* Ti2TaNbNi2Al10 (I4/mmm): MACE-MPA-0 (machine-learned potential) (remark: without LO-TO splitting) top optical phonon 365 cm-1
* Ir4Zn3Sn (I4/mmm): DFT-LDA (remark: without LO-TO splitting) top optical phonon 240 cm-1
* BaTiAs2 (P63/mmc): SevenNet-l3i5 (machine-learned potential) (remark: without LO-TO splitting) top optical phonon 207 cm-1
* ScMnGe (P4/nmm): DFT (PBEsol) (remark: without LO-TO splitting) top optical phonon 288 cm-1
* Ag2CuAl5 (Cmmm): EAM (force field) (remark: without LO-TO splitting) top optical phonon 300 cm-1
* TePCl (P3m1): PBEsol+D3 (remark: without LO-TO splitting) top optical phonon 363 cm-1
* FeRhAu (P4/nmm): MACE-MPA-0 (machine-learned potential) (remark: without LO-TO splitting) top optical phonon 215 cm-1
* Ta5Al6 (Cmmm): PET-MAD-S 1.6 (machine-learned potential) (remark: without LO-TO splitting) top optical phonon 432 cm-1
* Rh2CoGe (I4/mmm): PET-OMat-S (machine-learned potential) (remark: without LO-TO splitting) top optical phonon 225 cm-1
* Co5B2 (C2/c): DFT (PBEsol) (remark: without LO-TO splitting) top optical phonon 654 cm-1
* W2GePt3 (Cm): PET-OMAD-S (machine-learned potential) (remark: without LO-TO splitting) top optical phonon 247 cm-1
* CrNi6Si (P4/mmm): MACE-MPA-0 (machine-learned potential) (remark: without LO-TO splitting) top optical phonon 270 cm-1
* Au7Ag2 (P-31m): MACE-MPA-0 (machine-learned potential) (remark: without LO-TO splitting) top optical phonon 131 cm-1
* Ba4YSbS8 (Cmmm): MACE-MPA-0 (machine-learned potential) (remark: without LO-TO splitting) top optical phonon 386 cm-1
* YPtAu4 (F-43m): SevenNet-l3i5 (machine-learned potential) (remark: without LO-TO splitting) top optical phonon 216 cm-1
* NiPtCu6 (P4/mmm): EAM (force field) (remark: without LO-TO splitting) top optical phonon 288 cm-1
* Ga5N2PAs2 (Imm2): PET-MAD-S 1.6 (machine-learned potential) (remark: without LO-TO splitting) top optical phonon 560 cm-1
* Nb2Co7 (C2/m): MACE-MPA-0 (machine-learned potential) (remark: without LO-TO splitting) top optical phonon 355 cm-1
* 3C-SiC (F-43m), +2% biaxial strain in the (111) plane: DFT (PBEsol) (remark: without LO-TO splitting) top optical phonon 778 cm-1; vs experiment: unstrained SiC (3C (zinc blende), F-43m): highest zone-centre phonon = 797.5 cm⁻¹ (292 K, FTIR reflectance)
* Co2Ag (I4/mmm): EAM (force field) (remark: without LO-TO splitting) top optical phonon 251 cm-1
* Ba2ZnPBi (Cmc21): PET-OMat-S (machine-learned potential) (remark: without LO-TO splitting) top optical phonon 262 cm-1
* Sn2Cr3Te8 (C2/m): MACE-MPA-0 (machine-learned potential) (remark: without LO-TO splitting) top optical phonon 201 cm-1
* YIn2AlN4 (I4/mmm): MACE-MPA-0 (machine-learned potential) (remark: without LO-TO splitting) top optical phonon 510 cm-1
* Sr2SnMg2Se5 (I4mm): MACE-MPA-0 (machine-learned potential) (remark: without LO-TO splitting) top optical phonon 253 cm-1
* MnPd3Ni4 (I4/mmm): r2SCAN meta-GGA (remark: without LO-TO splitting) top optical phonon 259 cm-1
* CsTcI6 (R-3m): PET-MAD-S 1.6 (machine-learned potential) (remark: without LO-TO splitting) top optical phonon 165 cm-1
* WCo4Al5 (P4/mmm): PET-OMat-S (machine-learned potential) (remark: without LO-TO splitting) top optical phonon 412 cm-1
* Fe2PtNi4 (Imm2): EAM (force field) (remark: without LO-TO splitting) top optical phonon 296 cm-1
* Mg3BN3 (P4/mmm), under biaxial strain of +1.5% in the (100) plane, other dimensions fixed: SOGGA11 (remark: without LO-TO splitting) top optical phonon 1722 cm-1
* CuAl3As2Se2 (P-4m2): PET-OMat-S (machine-learned potential) (remark: without LO-TO splitting) top optical phonon 386 cm-1
* rock salt CrC: MACE-MPA-0 (machine-learned potential) (remark: without LO-TO splitting) top optical phonon 187 cm-1
* CS2 (P42/mnm), pressure: 1.5 GPa: HSE06+D3 (remark: without LO-TO splitting) top optical phonon 1549 cm-1; vs experiment: CS2 (Cmce) at ambient pressure: highest zone-centre phonon = 1530 cm⁻¹ (ATR infrared)